DFT results

cubic perovskite CsHgF3 (Pm-3m), +1.2% biaxial strain in the (001) plane | DFT-PBE | cell volume per atom: 21 Å³ per atom [expt.: unstrained CsHgF3 (Pm-3m): volume 19.09 Å³/atom (diffraction)]
PdRuMn<sub>6</sub> (P-6m2), -0.75% biaxial strain in the (0001) plane | DFT-PBEsol | cell volume per atom: 11 Å³ per atom
HT-clinoenstatite MgSiO<sub>3</sub>, -1% uniaxial strain along [010] | rigid-ion Morse (force field) | cell volume per atom: 11 Å³ per atom [expt.: unstrained MgSiO3 (Pbca): volume 10.40 Å³/atom (diffraction)]
TiZrBa<sub>2</sub>O<sub>6</sub> (P4/mmm), started as P4/mmm | DFT-PBE | cell volume per atom: 14 Å³ per atom
SrSi<sub>6</sub>N<sub>8</sub> (Imm2), -4.5% uniaxial strain along [001] | DFT-PBEsol | cell volume per atom: 11 Å³ per atom [expt.: unstrained SrSi6N8 (Imm2): volume 11.64 Å³/atom (diffraction)]
TiPbBa<sub>2</sub>O<sub>6</sub> (Pmm2) | DFT-PBEsol | cell volume per atom: 14 Å³ per atom
InLiO<sub>2</sub> (P4/nmm), +0.75% biaxial strain in the (001) plane | PBE+D3(BJ) | cell volume per atom: 12 Å³ per atom
Sn<sub>2</sub>Rb<sub>2</sub>H<sub>5</sub>Br (P4/mmm) | PBE+D3 | cell volume per atom: 22 Å³ per atom
Sc<sub>3</sub>C<sub>2</sub>F (P-3m1), P-3m1 order with 17% unlike pairs | DFT-PBEsol | cell volume per atom: 13 Å³ per atom
BaSrTiSnO6 (Pmmm), at 5 GPa | PET-OMat-S+D3(BJ) (machine-learned potential) | cell volume per atom: 13 Å³ per atom
SnC (P3m1) | DFT (LDA) | cell volume per atom: 16 Å³ per atom
AlB2-type ScB<sub>2</sub> | DFT-PBE | cell volume per atom: 10 Å³ per atom [expt.: volume 10.08 Å³/atom (diffraction)]
PbCdZn<sub>2</sub> (F-43m) | revPBE | cell volume per atom: 23 Å³ per atom
HgMg3S2Se2 (P3m1), -3% biaxial strain in the (11-20) plane | DFT-PBEsol | cell volume per atom: 24 Å³ per atom
alpha-Fe, at 6 GPa | RPBE | cell volume per atom: 11 Å³ per atom [expt.: Fe (Im-3m) at ambient pressure: volume 11.78 Å³/atom (diffraction)]
NaLiPNbS<sub>6</sub> (R3) | DFT-PBE | cell volume per atom: 24 Å³ per atom